With vdW-DF-C09, we obtain for orthorhombic ClLaSe in Pmmn, no. 59 (in the unit cell of YSeCl) (remark: doubtful) a mean electron mass of 0.68 m_e.

With PET-OMat-S (machine-learned potential), we obtain for rhombohedral Al3Cd2CrO8 in R-3m, no. 166 a shear modulus (Hill average) of 70.13 GPa, a Young's modulus (Hill average) of 185.0 GPa, an elastic constant C11 of 270.1 GPa, an elastic constant C12 of 110.3 GPa, an elastic constant C13 of 113.5 GPa and an elastic constant C33 of 325.5 GPa.

With mBEEF, we obtain for rock salt CdS in Fm-3m, no. 225 a calculated band gap of 0.84 eV. When CdS (P63mc) is measured, the band gap is 2.4 eV (bulk).

With DFT (PBEsol), we obtain for V5W2Cr in I4/mmm (at 3 GPa) a calculated band gap of 0.00 eV.

Calculations on monoclinic Fe3PdTe8 in C2/m, no. 12 with MS-B86bl yield a density of states within about 0.4 eV of the Fermi level of 0.514 states/eV per atom, a spin polarisation near the Fermi level of -27.44 % and a largest spin moment on one atom of 1.238 μB.

Calculations on orthorhombic ordered Hf0.5Ti0.5Rh3In2 in Amm2, no. 38 (-2% (001) biaxial strain) with DFT (r2SCAN) yield a lattice constant a of 6.667 Å, a lattice constant b of 4.295 Å, a lattice constant c of 13.45 Å, a density of 11.24 g/cm³, a mean distance to the nearest neighbour of 2.694 Å and a shortest distance from Rh to its first shell of neighbours of 2.641 Å.

With DFT-LDA, we obtain for Rb3NbSe3Te in Cc a mean electron mass of 0.96 m_e.

With DFT (r2SCAN), we obtain for orthorhombic HfNb2Pd15Si3 in Cmmm, no. 65 (uniaxially strained by +1.6% along [010], zero transverse strain) a density of states within about 0.4 eV of the Fermi level of 0.604 states/eV per atom, an energy relative to the unstrained cell of 3.375 meV/atom and a uniaxial stress, positive in tension of 4.269 GPa.

With PET-OMat-S (machine-learned potential), we obtain for cubic Cd3I3Sb in Pm-3m, no. 221 a shear modulus (Hill average) of 14.50 GPa, a Young's modulus (Hill average) of 37.64 GPa, an elastic constant C11 of 55.39 GPa, an elastic constant C12 of 18.85 GPa, an elastic constant C44 of 12.42 GPa and a Poisson's ratio (Hill average) of 0.298.

With DFT (PBEsol), we obtain for monoclinic Al2Cu2HgS5 in Cm, no. 8 a hole mass (harmonic mean over directions) of 0.454 m_e.

Calculations on B6PN3Sb2 in P3m1 with PET-OMat-S (machine-learned potential) yield an elastic constant C44 of 40.28 GPa, a Poisson's ratio (Hill average) of 0.337, a longitudinal speed of sound in a polycrystal of 6.196 km/s, a transverse speed of sound in a polycrystal of 3.075 km/s and an elastic Debye temperature of 464.9 K.

Calculations on triclinic C8H12O4 in P-1, no. 2 with PET-OMat-S+D3(BJ) (machine-learned potential) (remark: without LO-TO splitting) yield a top optical phonon of 3512 cm-1.

Calculations on rock-salt VN in Fm-3m (at 12 GPa) with HSEsol yield a calculated band gap of 0.00 eV. Experiment gives VN (NaCl type, Fm-3m) at ambient pressure a band gap of 0 eV (a metal, no gap).

With HSE06+D3(BJ), we obtain for VMo3S7Se in Cm (on the lattice of TaMo3S7Se) a calculated band gap of 0.00 eV.

Calculations on monoclinic CdO7Si2Ti in C2, no. 5 (in the unit cell of CdZrSi2O7) with M08-SO yield a calculated band gap of 7.69 eV.

Calculations on C20H28Se4 in P-1 with r2SCAN+D3(BJ) yield an energy of formation of -0.06 eV/atom.

Calculations on cubic AuCs2F6Rh in Fm-3m, no. 225 with PBEsol+DMFT yield a largest lasting moment of a d shell in the paramagnet of 0.000 μB and a largest instantaneous moment of a d shell of 0.817 μB.

With DFT (PBEsol), we obtain for V3Se4 in P-1 a longest distance from Se to its first shell of neighbours of 2.677 Å.

With DFT (r2SCAN), we obtain for hexagonal Cr3N5W2 in P-6m2, no. 187 a density of states within about 0.2 eV of the Fermi level of 0.813 states/eV per atom.

Calculations on rhombohedral Al3Mg2Rh in R-3m, no. 166 with DFT (PBEsol) yield a calculated band gap of 0.00 eV.

With DFT (PBEsol), we obtain for tetragonal ordered TiCo2Ga0.5Al0.5 in P4/mmm, no. 123 (ordering with P4/mmm symmetry, 100% of pairs unlike) a net moment of 0.24 μB/atom.

With DFT (r2SCAN), we obtain for orthorhombic CCr2N3Ti2 in Cmm2, no. 35 (+1.5% axial strain in the [001] direction) a longest distance from Cr to its first shell of neighbours of 2.185 Å and a mean transverse strain of -0.253 %.

With DFT (PBEsol), we obtain for rhombohedral Ga3Ir4Mg in R-3m, no. 166 (pressure: 8 GPa) a volume of 13.4 Å³/atom.

With hybrid DFT (HSE06), we obtain for omega-phase Ti (shear strain of +3.6% between the [11-20] and [1-100] directions) a calculated band gap of 0.00 eV. As measured, unstrained Ti (P63/mmc) has a band gap of 0 eV (a metal, no gap).